Computed values

ZnTe [P6422], +0.75% uniaxial strain along [0001] by WC → calculated direct gap Eg,dir 0.518 eV; vs measured: unstrained ZnTe (sphalerite, F-43m): band gap 2.25 eV (at Γ)
Na3SrCa2AsSb2 [Amm2] by DFT (PBEsol) (remark: doubtful) → average ε∞ 9.626, direction-averaged n(0) 3.103
tetragonal Rb2CrH5 [No. 123] by HISS (remark: not the ground state) → elastic tensor component C33 60.36 GPa, elastic tensor component C44 15.62 GPa, highest spin magnetic moment among all atomic sites 2.421 μ_B, Poisson's ratio (Hill) 0.217, longitudinal sound speed in the polycrystalline material 3.886 km/s, transverse elastic wave velocity in the polycrystal 2.337 km/s
tetragonal Rb2HgF5 [No. 123] by DFT-LDA → DOS within ~0.2 eV of EF 0.581 states/eV per atom
orthorhombic Mg2Zn4S5Se [No. 25] by BEEF-vdW → volume 17.9 Å³/atom
NiGaAs [F-43m] by WC → calculated electronic band gap 0.00 eV
trigonal InGa2N2As [No. 156], (10-10) plane strained biaxially by +2.4% by r2SCAN meta-GGA (remark: without LO-TO splitting) → top zone-centre optical mode 616 cm^-1
pseudocubic CdIn2Se4 by HSE06 hybrid DFT → calculated direct gap Eg,dir 1.784 eV; vs measured: smallest direct gap 1.72 eV (photocurrent spectral response in a photoelectrochemical cell)